| formula | symmetry | system | experimental value | method | remark | result |
|---|---|---|---|---|---|---|
| hexagonal TaMoSe2Te2 | P-6m2 | - | - | SCAN | - | density of states within about 0.2 eV of the Fermi level 0.777 states/eV per atom |
| dhcp Al | P6_3/mmc | - | - | DFT (PBEsol) | - | lowest optical phonon at the zone centre (negative if imaginary) 84.65 cm⁻¹ |
| Tl2Ga2Se3Te | P3m1 | - | - | SevenNet-0+D3(BJ) (machine-learned potential) | - | elastic constant C44 2.99 GPa |
| Ba2ZrSnO6 | P4/mmm | - | - | DFT (PBEsol) | - | static dielectric constant 34.0 |
| rhombohedral Ga2BiBr | R3m | - | - | rev-vdW-DF2 | - | electron effective mass 0.07 electron masses |
| hexagonal Li3Bi | P6_3/mmc | - | Li3Bi (Fm-3m): band gap 0.7 eV (thermal gap) | RPBE+D3 | - | calculated band gap 0.40 eV |
| K2SbNbO6 | P4/mmm | - | - | MACE-MPA-0 (machine-learned potential) | without LO-TO splitting | highest zone-center phonon 745 cm⁻¹ |
| hexagonal TaTiSe4 | P-6m2 | - | - | PBE+D3(BJ) | - | volume 20.6 Å³ per atom |
| 4H-Ge | - | ε_biax = +0.75% in the (0001) plane | unstrained Ge (Fd-3m): volume 22.63 Å³/atom (298 K, diffraction) | GFN1-xTB (tight binding) | - | volume 24.6 Å³ per atom |
| trigonal MgCoO2 | P3m1 | in the unit cell of MgMnO2 | - | PET-OMat-S (machine-learned potential) | - | shear modulus (Hill average) 39.59 GPa; Young's modulus (Hill average) 103.8 GPa; elastic constant C11 154.3 GPa; elastic constant C12 78.47 GPa; elastic constant C13 54.75 GPa; elastic constant C33 141.9 GPa |
| cubic diamond (C) | - | - | volume 5.67 Å³/atom (303 K, diffraction) | AM05 | - | volume 5.6 Å³ per atom |
| Cu2CdSnO4 | I4mm | at 10 GPa | - | r2SCAN+D3(BJ) | - | calculated band gap 0.00 eV |
| 4H-SiC | - | biaxially strained by -3.6% in the (0001) plane, cell otherwise fixed | unstrained SiC (4H, P63mc): electron mass 0.36 m_e (conductivity) | DFT (PBE) | - | electron effective mass 0.35 electron masses |
| rock-salt AgF | Fm-3m | - | - | DFT (PBE) | doubtful | density of states within about 0.2 eV of the Fermi level 0.203 states/eV per atom |
| hexagonal InGaSSe | P-6m2 | ε_biax = +2% in the (0001) plane | - | HSE06@PBE | - | calculated band gap 0.87 eV |
| orthorhombic RhCu3 | Cmmm | ε_biax = -1.5% in the (001) plane | - | DFT (r2SCAN) | - | density of states within about 0.2 eV of the Fermi level 0.665 states/eV per atom; mean Fermi velocity 4.185 10⁵ m/s |
| rhombohedral SnSb2Se2Te2 | R-3m | ε_biax = +0.8% in the (0001) plane | - | DFT (LDA) | - | calculated band gap 0.00 eV |
| rhombohedral InScO3 | R3c | - | - | DFT (PBEsol) | - | volume 12.2 Å³ per atom |
| 4H-ZnS | P63mc | - | volume 19.81 Å³/atom (4-layer polytype, diffraction) | PET-MAD-S 1.6 (machine-learned potential) | - | volume 19.6 Å³ per atom |
| tetragonal RuNiAl2 | P4/mmm | - | - | MACE-MPA-0 (machine-learned potential) | - | volume 12.8 Å³ per atom |
| LiZnP | F-43m | +2% biaxial strain in the (001) plane, other dimensions held | - | DFT (PBEsol) | - | hole mass (harmonic mean over directions) 0.206 m_e; energy relative to the unstrained cell 5.945 meV/atom; mean in-plane stress, positive in tension 3.166 GPa |
| monoclinic Na5Cl3I2 | C2/m | ε_biax = +1% in the (001) plane | - | DFT (PBE) | - | longest distance from Na to its first shell of neighbours 3.262 Å; strain normal to the (001) plane -0.736 % |
| rhombohedral Li8VO6 | R-3 | biaxially strained by +2% in the (0001) plane, cell otherwise fixed | - | SCAN | - | largest spin moment on one atom 1.030 μB |
| monoclinic CoPdGe2 | P2_1 | - | - | DFT (r2SCAN) | - | density of states within about 0.2 eV of the Fermi level 0.470 states/eV per atom |
| orthorhombic Fe2PtNi | Pmm2 | - | - | DFT (r2SCAN) | - | magnetic moment 1.74 μB per atom |
| Mg3CdCu4O8 | Pm | - | - | DFT (PBEsol) | - | volume 12.0 Å³ per atom |
| monoclinic In2Al3As5 | C2 | biaxially strained by +2% in the (001) plane, cell otherwise fixed | - | PBE+D3(BJ) | - | hole mass (harmonic mean over directions) 0.105 m_e |
| monoclinic TaNb2P3 | P2/m | - | - | DFT (PBEsol) | - | calculated band gap 0.00 eV |
| orthorhombic ZrTiSi2 | Pmmn | - | - | DFT (PBE) | - | volume 16.7 Å³ per atom |
| tetragonal Hf3ZrSi4S4 | I4mm | ε_biax = +0.8% in the (100) plane | - | CHGNet 0.3.0+D3(BJ) (machine-learned potential) | - | volume 16.6 Å³ per atom |
| wurtzite BP | P6_3mc | +1.5% strain applied along the [11-20] axis | unstrained BP (F-43m): band gap 2.0 eV (300 K) | GW (G0W0 from PBE) | - | calculated band gap 1.60 eV |
| GaBN2 | R3m | at 5 GPa | - | DFT (r2SCAN) | - | electron effective mass 0.43 electron masses |